First-principles data

| crystal | space group | system | experimental value | method | remark | result |
|---|---|---|---|---|---|---|
| TlNiScF$_{6}$ | P312 | - | - | GGA-PBEsol | - | electron effective mass m* 4.89 mₑ |
| Ti$_{2}$Ni$_{6}$B | Fm$\bar{3}$m | - | - | PET-OMat-S (machine-learned potential) | - | volume 11 Å3/atom |
| FeCoPI | - | 2D slab | - | DFT-LDA | doubtful | density of states N(E) averaged over approximately E$_{F}$ ± 0.2 eV 0.519 states/eV per atom |
| Cs$_{6}$TaNbTe$_{8}$ | P$\bar{4}$3m | - | - | HLE17 | - | electron effective mass m* 1.43 mₑ |
| Lu$_{5}$FeAg$_{4}$ | P4/mmm | - | - | GGA-PBEsol | - | ΔH$_{f}$ -0.2 eV per atom |
| Cd$_{7}$ZnS$_{6}$Se$_{2}$ | P3m1 | - | - | HSE | - | calculated bandgap 1.8 eV |
| Fe$_{4}$CoNi$_{2}$ | Fmm2 | (001)-plane biaxial strain: +2% | - | HSE | - | density of states N(E) averaged over approximately E$_{F}$ ± 0.2 eV 0.348 states/eV per atom; spin polarization ratio near the Fermi energy -36.74 %; largest local magnetic moment (spin contribution) 3.073 μB |
| HfMoZr$_{4}$N$_{6}$ | Pm | uniaxially strained by +2.4% along [001] | - | r²SCAN | - | lattice constant a 5.512 Å; unit-cell edge length b 3.194 Å; cell length c 8.020 Å; density 8.507 g/cm^3; nearest-neighbor distance averaged over all atoms 2.240 Å; minimum first-shell distance around Zr 2.242 Å |
| NaHSe (sodium hydrogen selenide) | P4/nmm | - | - | rev-vdW-DF2 | - | lattice constant a 5.575 Å; cell length c 4.150 Å; density 2.651 g/cm^3; nearest-neighbor distance averaged over all atoms 1.975 Å; minimum Na–neighbor distance d$_{min}$ 2.955 Å |
| Cs$_{2}$CuAuCl$_{2}$Br$_{4}$ | I4/mmm | uniaxially strained by -2% along [100] | - | PBE0 | - | calculated bandgap 1.8 eV |
| Cr$_{8}$Ni | I4/mmm | - | - | GGA-PBEsol | - | single-crystal elastic constant C33 452.5 GPa; single-crystal elastic constant C44 56.52 GPa; isotropic Poisson ratio (VRH) 0.367; polycrystalline longitudinal sound velocity 6.901 km s⁻¹; transverse wave speed c$_{T}$ in a polycrystalline solid 3.159 km s⁻¹; θ$_{D}$ from the mean sound velocity 474.7 K |
| ErTeBr | Pmmn | keeping the ErSeBr lattice | - | rVV10 | - | density of states N(E) averaged over approximately E$_{F}$ ± 0.2 eV 1.954 states/eV per atom; spin polarization ratio near the Fermi energy -91.11 %; largest local magnetic moment (spin contribution) 2.682 μB |
| SiCP$_{2}$ | P1 | - | - | GGA-PBEsol | - | E − E(Pmn21 ordering) -126.9 meV atom⁻¹ |
| MnPd$_{4}$ | P$\bar{1}$ | uniaxially strained by +1% along [010] | - | r²SCAN | - | density of states N(E) averaged over approximately E$_{F}$ ± 0.4 eV 0.976 states/eV per atom; largest local magnetic moment (spin contribution) 4.191 μB; strain-induced change in total energy 0.749 meV atom⁻¹; uniaxial stress (tension positive) 1.485 GPa |
| MgMnIrPt | F$\bar{4}$3m | - | - | MACE-MPA-0 (machine-learned potential) | not the ground state | minimum optical phonon frequency ω$_{min}$ at the Γ point (imaginary modes negative) 135.9 cm⁻¹ |
| Ti$_{4}$IrNi$_{3}$ | R$\bar{3}$m | - | - | PET-OMat-S (machine-learned potential) | - | VRH shear modulus G 28.86 GPa; Hill Young's modulus E$_{H}$ 81.91 GPa; single-crystal elastic constant C11 229.4 GPa; single-crystal elastic constant C12 154.4 GPa; single-crystal elastic constant C13 129.3 GPa; single-crystal elastic constant C33 237.6 GPa |
| Zr$_{3}$S$_{2}$Se$_{2}$Te$_{2}$ | P$\bar{3}$m1 | (0001)-plane biaxial strain: -2% | - | rev-vdW-DF2 | - | density of states N(E) averaged over approximately E$_{F}$ ± 0.2 eV 0.268 states/eV per atom; strain-induced change in total energy 8.245 meV atom⁻¹; direction-averaged in-plane stress σ$_{ip}$ (positive for tension) -2.325 GPa |
| SrZrWO$_{6}$ | P312 | - | - | PET-OMat-S (machine-learned potential) | - | VRH shear modulus G 40.44 GPa; Hill Young's modulus E$_{H}$ 105.5 GPa; single-crystal elastic constant C11 214.5 GPa; single-crystal elastic constant C12 110.8 GPa; single-crystal elastic constant C13 47.76 GPa; single-crystal elastic constant C33 86.51 GPa |
| IrNiAg3Pt2 | Cm | - | - | r²SCAN | - | ΔH$_{f}$ 0.2 eV per atom |
| PtCu5Al | R3m | - | - | PET-OMAD-S (machine-learned potential) | - | volume 13 Å3/atom |
| TiNbSb | I4/mmm | - | - | MS0 | - | ΔH$_{f}$ -0.5 eV per atom |
| SrAlGeH | P3m1 | +1% biaxial strain in the (10-10) plane | - | MS2 | - | electron effective mass m* 0.27 mₑ |
| LiFeN | Pmn2$_{1}$ | - | - | RPA@r2SCAN | doubtful: it includes the strain energy of another functional's geometry | ΔH$_{f}$ -0.3 eV per atom |
| Li$_{2}$InGaSe$_{4}$ | I$\bar{4}$2m | - | - | DFT-LDA | - | bulk modulus B$_{0}$ 28 GPa |
| Zr$_{3}$S$_{2}$Se$_{4}$ | P3m1 | - | - | mBEEF | - | reciprocal of the direction-averaged inverse hole effective mass 0.320 mₑ |
| CdZn$_{6}$Te$_{7}$ | R3m | - | - | MACE-MPA-0 (machine-learned potential) | - | minimum optical phonon frequency ω$_{min}$ at the Γ point (imaginary modes negative) 19.66 cm⁻¹ |
| Cu$_{3}$AlS$_{4}$ | I$\bar{4}$2m | - | - | GGA-PBEsol | doubtful: the average over energy may be far from the value at the Fermi level itself, and can even change the other way | density of states N(E) averaged over approximately E$_{F}$ ± 0.2 eV 0.670 states/eV per atom |
| CrNi$_{6}$As | P4/mmm | - | - | MVS | doubtful: the cells may be in different spin or electronic states, so their differences needn't come from the stated change | density of states N(E) averaged over approximately E$_{F}$ ± 0.2 eV 0.955 states/eV per atom; spin polarization ratio near the Fermi energy 0.42 % |
| SrB$_{6}$ (strontium hexaboride) | Pm$\bar{3}$m | - | band gap = 1.15 eV (cubic hexaboride, single crystal, ARPES) | HSE | doubtful | calculated direct band gap 0.479 eV |
| Sb$_{2}$S$_{2}$Te | I4/mmm | - | - | r2SCAN-L | - | density of states N(E) averaged over approximately E$_{F}$ ± 0.2 eV 0.354 states/eV per atom |
| CsKGe$_{2}$Sb$_{2}$ | P3m1 | - | - | r²SCAN | - | ΔH$_{f}$ -0.3 eV per atom |
| Ta5Mn3 | P4/mmm | - | - | MACE-MPA-0 (machine-learned potential) | - | ΔH$_{f}$ -0.2 eV per atom |